Simulation summary

PBEsol run on MgMnCo2Ag2 in P21/m, -2.25% uniaxial strain along [001] finished: net magnetic moment μ = 0.86 μ_B/atom
PBEsol run on Co2Cu3 in R-3m, -3% biaxial strain in the (0001) plane finished: DOS within ~0.2 eV of EF = 0.845 states/eV per atom, spin polarization near the Fermi level = -55.93 %, largest single-site spin moment (m_max) = 1.466 μ_B, direction-averaged in-plane stress σip (positive for tension) = -14.98 GPa
LDA run on Al3GaTe4 in I422, at 1.5 GPa finished: calculated band gap = 0.00 eV
non-SCC DFTB (tight binding) run on orthorhombic tridymite (SiO2) in C2221, +1.5% uniaxial strain along [100] finished: mean atomic volume = 14.2 Å^3/atom; vs measured: unstrained SiO2 (C2221): volume = 15.08 Å³/atom (diffraction)
rigid-ion Morse (force field) run on SnGe2SiO8 in C2/m, +0.5% biaxial strain in the (001) plane finished: elastic strain energy = 0.735 meV/atom, direction-averaged in-plane stress σip (positive for tension) = 2.402 GPa
PBE run on Cd2ZnS3 in I-4m2, +1.5% biaxial strain in the (001) plane finished: elastic strain energy = 1.751 meV/atom, direction-averaged in-plane stress σip (positive for tension) = 0.842 GPa
PBE run on Na2TaNbO6 in P4/mmm finished: direction-averaged optical dielectric constant = 5.691, long-wavelength index of refraction (isotropic average) = 2.386
Tersoff (force field) run on GeSi3 in R3m, -2.4% uniaxial strain along [0001] finished: elastic strain energy = 6.213 meV/atom, uniaxial stress (+ tensile, − compressive) = -4.024 GPa